Calculated properties

When the (100) surface of Cu2CdSiS4 in I-42m (13.5 Å film) is calculated with r2SCAN+SOC, the VBM depth below vacuum is 5.95 eV.

We ran HSE on the (100) surface of PtSnS in Pca21 (6.1 Å film) and found that its VBM depth below vacuum is 5.93 eV.

We ran HISS on an ultrathin sheet of germanium monoxide and found that its VBM depth below vacuum is 6.66 eV.

When monoclinic La2ScInO6(010) in P2_1/c (d_slab = 11.3 Å) is calculated with LDA, the VBM depth below vacuum is 5.82 eV.

When cubic CaCuBi(110) in F-43m (d_slab = 9.3 Å) is calculated with r²SCAN, the VBM depth below vacuum is 3.22 eV.

When monoclinic In3Al2P3Sb2(010) in Cm (d_slab = 6.3 Å) is calculated with vdW-DF2, the VBM depth below vacuum is 5.44 eV.

When the (001) surface of HgPb2Br4 in C2/m (7.2 Å film) is calculated with HSE, the VBM depth below vacuum is 6.73 eV.

When monoclinic ScPb2BiO6(010) in P2_1/c (d_slab = 8.8 Å) is calculated with HISS+SOC, the VBM depth below vacuum is 6.98 eV.

We ran r²SCAN on tetragonal MgTl2SiTe4(100) in I-42m (d_slab = 16.7 Å) and found that its VBM depth below vacuum is 5.71 eV.

We ran GGA-PBEsol on tetragonal SrGeN2(110) in I-42d (d_slab = 6.0 Å) and found that its VBM depth below vacuum is 3.96 eV.

We ran GGA-PBEsol on the (110) surface of BaHfWN4 in P21/m (7.9 Å film) and found that its VBM depth below vacuum is 3.82 eV.

We ran HSE on rhombohedral strontium titanate(10-11) in R-3 (d_slab = 4.4 Å) and found that its VBM depth below vacuum is 5.86 eV. Experimentally, SrTiO3 (cubic perovskite, Pm-3m) has an ionisation energy of 7.5 eV ((001) face, photoelectron spectroscopy).